Benchmark for NbSn2 (Fddd)

Superconducting temperature. Calculations give 6.5 K with r2SCAN, by McMillan's formula, 2.2 K with isotropic Eliashberg theory in PBEsol, 6.5 K with DFT-r2SCAN, 2.7 K with anisotropic Eliashberg theory in PBEsol and 7.2 K with r2SCAN, by Allen and Dynes formula. Experiment gives 2.6 K, 2.68 K and 2.65 K.

Volume. Calculations give 22.79 Å³/atom with MACE-MPA-0 (machine-learned potential), 21.47 Å³/atom with DFT (LDA), 22.27 Å³/atom with r2SCAN+rVV10, 22.82 Å³/atom with PET-OMat-S (machine-learned potential), 21.82 Å³/atom with SG4, 22.82 Å³/atom with DFT-PBE, 22.2 Å³/atom with DFT-HSE06, 22.52 Å³/atom with DFT-r2SCAN, 22.44 Å³/atom with PET-MAD-S 1.6 (machine-learned potential), 22.79 Å³/atom with SevenNet-0 (machine-learned potential) and 21.92 Å³/atom with DFT-PBEsol. In the lab it is 22.12 Å³/atom (diffraction) and 22.19 Å³/atom (diffraction).

Density. Calculations give 8.518 g/cm³ with DFT (LDA), 8.011 g/cm³ with DFT-PBE, 8.21 g/cm³ with r2SCAN+rVV10, 8.12 g/cm³ with DFT-r2SCAN and 8.342 g/cm³ with DFT-PBEsol. In the lab it is 8.08 g/cm³.

Band gap. Calculations give 0.00 eV with DFT (LDA), 0.00 eV with DFT-PBE, 0.00 eV with MS0, 0.00 eV with vdW-DF2, 0.00 eV with optB88-vdW, 0.00 eV with SOGGA11, 0.00 eV with DFT-r2SCAN, 0.00 eV with DFT-HSE06, 0.00 eV with SG4, 0.00 eV with TM, 0.00 eV with AM05, 0.00 eV with DFT-PBEsol, 0.00 eV with LAK and 0.00 eV with r2SCAN+rVV10. Experiment gives 0 eV (a metal, no gap).